Calculated properties

When unstrained SiC (27-layer polytype, R3m) is measured, the volume is 10.34 Å³/atom (diffraction). Within DFT (PBEsol), 27R-SiC (biaxial ε<sub>∥</sub> = -2.4%, (0001) plane) is found to have a V/N of 10 Å³ per atom.
Within DFT (PBEsol), Mg<sub>3</sub>ZnCd<sub>2</sub>S<sub>3</sub>Se<sub>3</sub> [Cm] (under uniaxial strain of +3% in the [010] direction) is found to have a theoretical E<sub>g</sub> (direct) of 1.477 eV.
Within DFT (PBE), LiScS<sub>2</sub> [R-3m] (remark: without LO-TO splitting) is found to have a highest phonon wavenumber at q = 0 (without LO–TO splitting) of 367 cm⁻¹.
Sb<sub>2</sub>Te<sub>3</sub> [R-3m] ((0001) in-plane biaxial strain of +3%, no out-of-plane cell relaxation) was studied in r2SCAN+rVV10, where its ΔE vs. the undeformed cell equals 16.60 meV/atom and its average in-plane stress (tensile positive) equals 2.536 GPa.
Nb<sub>2</sub>O<sub>2</sub>F<sub>3</sub> [C2/c] (biaxial ε<sub>∥</sub> = +1%, (001) plane) was studied in PET-MAD-S 1.6 (machine-learned potential), where its ΔE vs. the undeformed cell equals 1.065 meV/atom and its average in-plane stress (tensile positive) equals 1.360 GPa.
Mg<sub>2</sub>HfZrO<sub>6</sub> [Fm-3m] was studied in DFT (PBEsol) (remark: without LO-TO splitting), where its highest phonon wavenumber at q = 0 (without LO–TO splitting) equals 929 cm⁻¹.
Within DFT (PBE), PbCuPF [P4/mmm] is found to have an elastic stiffness constant C<sub>13</sub> of 30.84 GPa, an elastic stiffness constant C<sub>33</sub> of 273.4 GPa, an elastic stiffness constant C<sub>44</sub> of 17.64 GPa, a Poisson's ratio from the Hill-averaged bulk and shear moduli of 0.292, a longitudinal sound velocity v<sub>l</sub> (polycrystalline) of 3.623 km/s and a v<sub>t</sub> (polycrystal) of 1.965 km/s.
In experiments on GeS (Pnma), the band gap is 1.69 eV (orthorhombic layered alpha-GeS, 0 K, optical absorption). orthorhombic GeS [Pnma] was studied in HSE06@PBE, where its theoretical bandgap energy equals 1.6 eV.
Within DFT (PBE), FeNiO<sub>3</sub> [R-3] is found to have a V/N of 9 Å³ per atom.
Pb<sub>2</sub>TiSnO<sub>6</sub> [P4mm] (biaxial ε<sub>∥</sub> = +2%, (001) plane) was studied in MACE-MPA-0 (machine-learned potential), where its V/N equals 14 Å³ per atom.
WMo<sub>3</sub>Te<sub>8</sub> [Imm2] (pressurized to 4.5 GPa) was studied in rev-vdW-DF2, where its m<sub>h</sub>* (harmonic average over directions) equals 0.741 m_0.
As measured, LiI (Fm-3m) at ambient pressure has an optical gap of 5.94 eV (lowest exciton peak). LiI [Fm-3m] (pressurized to 3 GPa) was studied in GW (G0W0@PBE), where its theoretical E<sub>g</sub> (direct) equals 6.502 eV.
SnHfSi<sub>2</sub>O<sub>8</sub> [P3m1] was studied in MACE-MPA-0+D3(BJ) (machine-learned potential), where its softest optical mode frequency at q = 0 (negative if unstable) equals -213.0 cm⁻¹.
Within r2SCAN meta-GGA, CuNi [P-6m2] (pressurized to 7.5 GPa) (remark: doubtful) is found to have a near-Fermi-level density of states (DOS, window half-width ≈ 0.2 eV) of 0.751 states/eV per atom, a spin polarization near the Fermi level of -46.38 % and a largest atomic spin magnetic moment of 0.321 μB.
awaruite (Ni<sub>3</sub>Fe) (under uniaxial strain of -0.5% in the [001] direction) was studied in DFT-LDA (remark: doubtful), where its near-Fermi-level density of states (DOS, window half-width ≈ 0.2 eV) equals 0.826 states/eV per atom.
Cu<sub>2</sub>NiSe<sub>3</sub> [P-6m2] (pressurized to 1.5 GPa) was studied in DFT (PBE), where its near-Fermi-level density of states (DOS, window half-width ≈ 0.4 eV) equals 0.653 states/eV per atom, its spin polarization near the Fermi level equals -13.98 % and its largest atomic spin magnetic moment equals 0.392 μB.